Computed values

Task: estimate the PBEsol result for Ru2ThB2 in Fddd, orthorhombic.
Answer: magnetization M 0.00 μB/atom

Q: What does a fit to the RPA's screening (on r2SCAN's bands) give for PbP7 in P21/c, monoclinic?
A: The inverse screening radius is 1.22 Å⁻¹.

Q: What does PBEsol ΔSCF give for perovskite lanthanum lutetium oxide?
A: The Stokes shift of Ce(III) luminescence is 0.41 eV.

Q: What does r²SCAN give for Fe2LaAsN in Cmcm, orthorhombic?
A: The volume per atom is 15.5 A^3/atom.

Task: estimate the r²SCAN result for the beryllium interstitial in Hf2B3 in Cmcm, orthorhombic (remark: with one B atom pushed out of its site).
Answer: ΔV on adding one Be atom 11.4 Å³

Q: What does r²SCAN give for a (311) slab of ZnNi4Sc in F-43m, cubic (no spin)?
A: The E_surf is 2.13 J/m2.

Q: What does r²SCAN give for a (10-10) slab of Ga2VTi3N2 in P3m1, trigonal?
A: The Ead of F using r²SCAN is -1.982 eV.

Q: What does r²SCAN give for a (101) slab of Ni2LaP2 in I4/mmm, tetragonal (no spin)?
A: The E_surf is 1.15 J/m2.

Task: estimate the r²SCAN result for ordered Hf0.5Zr0.5B2 in Pmmm, orthorhombic.
Answer: magnetization M 0.00 μB/atom

Q: What does r²SCAN give for the (120) surface of PdTe in P42/m (remark: perhaps lowered by a distortion)?
A: The E_surf is 0.55 J/m2.

Q: What does r²SCAN give for monoclinic titanium monoxide?
A: The volume per atom is 10.7 A^3/atom.
When TiO (C2/m) is measured, the volume is 10.80 Å³/atom (diffraction).

Task: estimate the r²SCAN result for the (111) surface of Nb3B2 in P4/mbm.
Answer: vacuum work function 4.35 eV
As measured, Nb3B2 (P4/mbm) has a work function of 3.3 eV (thermionic emission).

Task: estimate the r²SCAN result for Lu2ZnS4 in Pnma.
Answer: E_form -1.93 eV per atom

Task: estimate the HSE06+D3 result for SrBi2O4 in C2/m.
Answer: calculated Eg 3.72 eV

Q: What does DD-r2SCANH with spin-orbit coupling give for ordered Mg0.5Hg0.25Zn0.25S in I-42m, tetragonal?
A: The calculated Eg is 3.37 eV.

Task: estimate the the study of doping limits (r2SCAN, against HSE06's band edges) result for HfSi2O6 in C2/c, monoclinic.
Answer: n-type doping limit below the conduction band minimum 0.71 eV and VBM-referenced Fermi energy at the hole-doping limit 1.09 eV

Q: What does the study of doping limits (r2SCAN+rVV10, against HSE06's band edges) give for Sr2P2Se6 in P21/c, monoclinic?
A: The n-type doping limit below the conduction band minimum is 0.86 eV.

Q: What does r²SCAN give for a (110) slab of Ni3W in I4/mmm, tetragonal (no spin)?
A: The E_surf is 3.05 J/m2.

Q: What does r²SCAN give for a (11-2) slab of AlZnPr in C2/m, monoclinic?
A: The vacuum work function is 3.37 eV.

Task: estimate the r²SCAN result for Zr15SiO32 in P1.
Answer: volume per atom 11.7 A^3/atom

Q: What does r²SCAN give for the (110) surface of MgInF5 in C2/c (remark: perhaps lowered by a distortion)?
A: The E_surf is 0.30 J/m2.

Task: estimate the r²SCAN result for NiY15Se16S16 in P1, triclinic.
Answer: D_calc 4.48 g/cc, decomposition energy (negative if stable) 37 meV/atom and cohesive energy per atom 5.03 eV per atom

Task: estimate the RPBE result for a (110) slab of Zn3FeZr4 in Im-3m, cubic (slab: large).
Answer: H adsorption energy (RPBE) -0.83 eV

Task: estimate the r²SCAN result for a neutral vacancy on the oxygen sublattice in Zr3SiO8 in I-42m, tetragonal.
Answer: net moment change per monovacancy (ΔM_vac) 0.00 μB

Task: estimate the GW (G0W0 from r2SCAN) result for TlBiTe2 in R-3m (start: r²SCAN).
Answer: calculated Eg 0.78 eV

Task: estimate the r²SCAN result for a (30-31) slab of WC-type vanadium nitride in P-6m2, hexagonal.
Answer: E_surf 3.32 J/m2

Task: estimate the DD-RSH-CAM with spin-orbit coupling result for magnesium tantalate in P42/mnm, tetragonal.
Answer: calculated DD-RSH-CAM direct–fundamental gap difference Eg,dir − Eg 0.04 eV

Q: What does r²SCAN give for a neutral vacancy on the calcium sublattice in ZnAgCa in C2/m, monoclinic (Ca-rich)?
A: The formation energy is 2.32 eV.

Q: What does PBEsol give for PbCuDy in P63mc, hexagonal?
A: The volume per atom is 21.6 A^3/atom.

Q: What does DD-r2SCANH give for TaNdBa2O6 in Fm-3m, cubic (remark: 4f levels left out)?
A: The smallest vertical gap relative to the band gap Eg, both from DD-r2SCANH is 0.00 eV.

Task: estimate the r²SCAN result for a neutral vacancy on the niobium sublattice in NbB3 in C2/c, monoclinic.
Answer: net moment change per monovacancy (ΔM_vac) 0.00 μB

Q: What does r²SCAN give for Co6Fe in C2/m, monoclinic (remark: 74% if the elements aren't told apart)?
A: The proportion of the equilibrium particle surface occupied by the dominant facet type is 26 %.